Calculated properties

We ran HSE06+D3 on orthorhombic AuC2N3 (space group No. 63) (+1.2% (001) biaxial strain) and found that its theoretical smallest direct gap is 3.887 eV, its E(ε) − E(0) is -0.111 meV atom⁻¹ and its average in-plane stress (σ_xx + σ_yy)/2 (tensile > 0) is 0.219 GPa.
We ran PBEsol+SOC on Li4CuNI2 (space group Immm) (remark: doubtful: the result may owe much to the strain of another method's geometry) and found that its theoretical smallest direct gap is 1.196 eV.
When rhombohedral magnesium scandium niobium oxide Mg2ScNbO6 (space group No. 146) is calculated with hybrid DFT (HSE06), the theoretical smallest direct gap is 5.542 eV.
We ran sX-LDA on PbCl4 (space group I-42m) (at 6 GPa) and found that its theoretical smallest direct gap is 2.014 eV.
When monoclinic C3IN (space group No. 11) (using the C3BrN cell parameters) is calculated with HSE06+D3, the theoretical smallest direct gap is 4.120 eV.
When rhombohedral zirconium tin nitride ZrSn5N8 (space group No. 166) is calculated with hybrid DFT (HSE06), the theoretical smallest direct gap is 1.768 eV.
We ran DFT (LDA) on orthorhombic Mg3STe2 (space group No. 44) and found that its theoretical smallest direct gap is 2.017 eV.
When Zn5S3SeTe (space group R3m) is calculated with r2SCANh+SOC, the theoretical smallest direct gap is 1.014 eV.
We ran HISS+SOC on cubic lead oxide PbO (space group No. 225) and found that its theoretical smallest direct gap is 0.158 eV. In experiments on PbO (P4/nmm), the smallest direct gap is 2.84 eV (300 K, optical absorption).
When Sb2OSe2 (space group C2/m) is calculated with HSE06+D3(BJ), the theoretical smallest direct gap is 1.319 eV, the G_Hill is 27.10 GPa, the isotropic Young's modulus in the Voigt–Reuss–Hill (VRH) scheme is 65.40 GPa and the ν (Hill average) is 0.206.
When ZrTiPtS6 (space group P3m1) is calculated with DFT (LDA), the theoretical smallest direct gap is 0.332 eV.
When hexagonal barium strontium arsenide BaSrAs2 (space group No. 187) is calculated with MS2, the theoretical smallest direct gap is 0.983 eV.
When Cd2ZnS3 (space group P63mc) is calculated with r2SCANh, the theoretical smallest direct gap is 2.371 eV.
We ran DFT (r2SCAN) on Ba2Sr2As2O (space group I4/mmm) and found that its theoretical smallest direct gap is 0.938 eV.
We ran hybrid DFT (HSE06) on cubic sodium gold oxide Na3AuO (space group No. 221) (+3% (001) biaxial strain) and found that its theoretical smallest direct gap is 1.753 eV.
We ran GW (G0W0@r2SCAN) on orthorhombic AlBP2 (space group No. 31) ([001] axis strained uniaxially by +2.4%) and found that its theoretical smallest direct gap is 1.650 eV.
When triclinic Au2HPS4 (space group No. 1) (+2% (001) biaxial strain) is calculated with SOGGA11-X, the theoretical smallest direct gap is 5.046 eV.
When trigonal Be3Se5TeZn3 (space group No. 156) is calculated with DFT (r2SCAN), the theoretical smallest direct gap is 2.273 eV.
We ran PBE0 on rhombohedral zirconium sulfide ZrS2 (space group No. 166) ((0001) plane strained biaxially by +2%, remaining dimensions unchanged) and found that its theoretical smallest direct gap is 3.021 eV.
We ran PBEsol+D3 on tetragonal BPSi2 (space group No. 122) (under 8 GPa) and found that its theoretical smallest direct gap is 0.163 eV.
When zinc-blende GaN (space group No. 216) ((001) plane strained biaxially by -2.4%, remaining dimensions unchanged) is calculated with hybrid DFT (HSE06), the theoretical smallest direct gap is 3.325 eV. When unstrained GaN (zincblende, F-43m) is measured, the band gap is 3.3 eV (low temperature).
We ran hybrid DFT (HSE06) on orthorhombic tin hafnium oxide SnHf3O8 (space group No. 71) and found that its theoretical smallest direct gap is 4.474 eV.
When orthorhombic Ga2Se2SrTe2 (space group No. 66) is calculated with DFT (LDA), the theoretical smallest direct gap is 0.973 eV.
We ran M05-2X on trigonal Cd2SSe3Zn2 (space group No. 156) and found that its theoretical smallest direct gap is 4.280 eV.